C₂Si₃ [#8], -2.4% [100] uniaxial strain / DFT-PBEsol / longest distance from C to its first shell of neighbours: 1.930 Å / mean transverse strain: 0.662 %
α-cesium antimony chloride [#150] / DFT-PBE / lattice constant a: 7.816 Å / lattice constant c: 9.489 Å / density: 3.180 g/cm³ / mean distance to the nearest neighbour: 2.871 Å / shortest distance from Cs to its first shell of neighbours: 3.811 Å / longest distance from Cs to its first shell of neighbours: 4.005 Å [measured: a = 7.633, c = 9.345 Å (diffraction)]
cubic barium titanate [#221], +1% [001] uniaxial strain / GW (G0W0 from PBE) / theoretical smallest direct gap: 3.189 eV [measured: unstrained BaTiO3 (Pm-3m): band gap = 3.41 eV (thermal gap from high-temperature equilibrium conductivity (above 600 C), conductivity minimum vs PO2)]
WSSe, two-dimensional structure, both in-plane lattice constants changed by -1% / PET-OMat-S+D3(BJ) (machine-learned potential) / lowest optical phonon at the zone centre (negative if imaginary): 199.2 cm⁻¹
ordered LiTa₀.₅Nb₀.₅O₃ [#148] / DFT-PBEsol / bulk modulus: 149 GPa
B1 strontium sulfide, +2% [001] uniaxial strain / DFT-PBEsol (remark: doubtful) / electron effective mass: 0.41 m_e
cotunnite-type calcium hydride [#62] / HSE06@PBE / theoretical smallest direct gap: 5.035 eV
lithium iron nickel oxide (Li₅FeNi₄O₁₀) [#166] / PBE+U / formation energy: -1.6 eV/atom
ordered Cs₀.₈Rb₀.₂F [#12] / DFT-r2SCAN (remark: doubtful: it includes the strain energy of another functional's geometry) / formation energy: -2.8 eV/atom
ordered In₀.₅Al₀.₅P₀.₅As₀.₅ [#25], +0.5% [001] uniaxial strain / DFT-PBEsol / volume: 24 Å³/atom
ordered TaMoSe₀.₅Te₃.₅ [#6], (001) biaxial strain, ε = +2.25% / r²SCAN+SOC / density of states within about 0.4 eV of the Fermi level: 0.436 states/eV per atom
VPbS2 [P63/mmc] / PET-OMAD-S (machine-learned potential) / formation energy: -0.8 eV/atom
bismuth antimonide (BiSb) [#160] / WC (remark: doubtful: it includes the strain energy of another functional's geometry) / energy relative to the P4/mmm structure: -41.50 meV/atom
rubidium vanadium fluoride (RbV₃F₁₀) [#51] / PBE+U / formation energy: -3.2 eV/atom
ordered GaAs₀.₂₅Sb₀.₇₅ [#38] / AM05 (remark: doubtful: it includes the strain energy of another functional's geometry) / formation energy: -0.2 eV/atom
zinc-blende aluminum phosphide [#216] / MACE-MPA-0 (machine-learned potential) / Vickers hardness (empirical estimate): 6.701 GPa / longitudinal speed of sound in a polycrystal: 8.163 km/s / transverse speed of sound in a polycrystal: 4.367 km/s / elastic Debye temperature: 529.0 K [measured: Knoop hardness = 500 kgf/mm² (zincblende, 300 K), Debye temperature = 687 K (300 K)]